DFT results

[HLE17] VFeIrNi in Pmmm (remark: doubtful): electronic DOS in a window of about ±0.2 eV centered on the Fermi energy = 0.665 states/eV per atom, mean Fermi speed = 3.922 10⁵ m/s, spin polarisation near the Fermi level = -54.38 %, highest spin moment of any atom = 2.854 μ_B
[DFT-PBEsol] L12 Fe₃Ga, 120° magnetic order: electronic DOS in a window of about ±0.2 eV centered on the Fermi energy = 1.340 states/eV per atom, mean Fermi speed = 1.258 10⁵ m/s, highest spin moment of any atom = 1.933 μ_B, relative energy ΔE (FM start = 0) = 244.6 meV per Fe atom [experiment: Fe3Ga (Fm-3m): ordered moment 2.5 μB (for Fe)]
[r2SCAN-L] MnFePd₂ in I4/mmm (remark: not the ground state): electronic DOS in a window of about ±0.2 eV centered on the Fermi energy = 0.762 states/eV per atom, mean Fermi speed = 3.168 10⁵ m/s, spin polarisation near the Fermi level = -68.56 %, highest spin moment of any atom = 4.023 μ_B
[DFT-r2SCAN] IrRe₃ in Pm3̄m (remark: doubtful): electronic DOS in a window of about ±0.2 eV centered on the Fermi energy = 0.647 states/eV per atom, mean Fermi speed = 5.851 10⁵ m/s